## B3 ZnO, ε_[110] = -1.6%, uniaxial
optB86b-vdW results
softest optical mode frequency at q = 0 (negative if unstable): 376.0 cm⁻¹

## LaNi2Ge2 [I4/mmm]
DFT-r2SCAN results
c-axis resistivity–mean free path product: 9.721 10⁻¹⁶ Ω m²

## α-PbO2-type GeO2 [Pbcn], +4.5% shear strain between [010] and [100]
DFT-HSE06 results
theoretical energy band gap: 4.00 eV
expt.: unstrained GeO2 (rutile, P42/mnm): optical gap = 5.35 eV (direct-allowed transition)

## Sn3Ge2Si3 [P3m1], pressure: 0.5 GPa
HISS results
density of states N(E) averaged over approximately EF ± 0.2 eV: 0.078 states/eV per atom

## MoAlN2 [P3m1]
DFT-PBEsol results
elastic tensor component C13: 168.7 GPa
elastic tensor component C33: 519.7 GPa
elastic tensor component C44: 60.00 GPa
isotropically averaged Drude plasma energy: 3.609 eV
ωp (basal plane): 3.573 eV
c-axis Drude plasma frequency: 3.680 eV

## SrCaSn [F-43m]
DFT-HSE06 results
theoretical minimum direct band gap: 1.065 eV
Voigt–Reuss–Hill shear modulus: 19.35 GPa
Hill-averaged Young's modulus: 47.45 GPa
elastic tensor component C11: 62.44 GPa
elastic tensor component C12: 12.08 GPa
elastic tensor component C44: 16.21 GPa

## FeGa [P6/mmm]
TM results
mean atomic volume: 14.4 A^3/atom
expt.: FeGa (R-3m): volume = 13.33 Å³/atom (diffraction)

## CuPdZnGa [F-43m]
DFT (LDA) results
density of states N(E) averaged over approximately EF ± 0.2 eV: 0.280 states/eV per atom
average Fermi velocity: 11.58 10⁵ m/s

## FrCs4HBr4 [I4/m]
DD-r2SCANH+SOC results
theoretical minimum direct band gap: 5.875 eV

## Ta2BeNb3 [R-3m]
DFT-PBEsol results
formation energy: 0.16 eV per atom

## rock-salt MgO
optPBE-vdW results
mean atomic volume: 9.6 A^3/atom
expt.: volume = 9.34 Å³/atom (300 K, diffraction)

## SrCaMgP2 [Cmc21]
PET-MAD-S 1.6 (machine-learned potential) results
Voigt–Reuss–Hill shear modulus: 33.14 GPa
Hill-averaged Young's modulus: 80.16 GPa
isotropic Poisson ratio (VRH): 0.209
longitudinal sound speed in the polycrystalline material: 5.621 km s⁻¹
polycrystalline transverse sound velocity: 3.408 km s⁻¹
Debye temperature from elastic wave velocities: 383.9 K

## MgAg2SiS4 [I-42m], pressure: 4 GPa
DFT-r2SCAN results
remark: without LO-TO splitting
highest phonon wavenumber at q = 0 (without LO–TO splitting): 532 cm⁻¹

## YPdCu4 [R3m], on the lattice of YPdAu4
MACE-MPA-0 (machine-learned potential) results
remark: without LO-TO splitting
highest phonon wavenumber at q = 0 (without LO–TO splitting): 169 cm⁻¹

## Au2MgSiTe4 [I-4]
DFT-HSE06 results
mean atomic volume: 30.5 A^3/atom

## Mn3Co4Ge [I4/mmm], (100) biaxial strain, ε∥ = +1.6%, ε⊥ = 0
DFT-r2SCAN results
softest optical mode frequency at q = 0 (negative if unstable): 166.6 cm⁻¹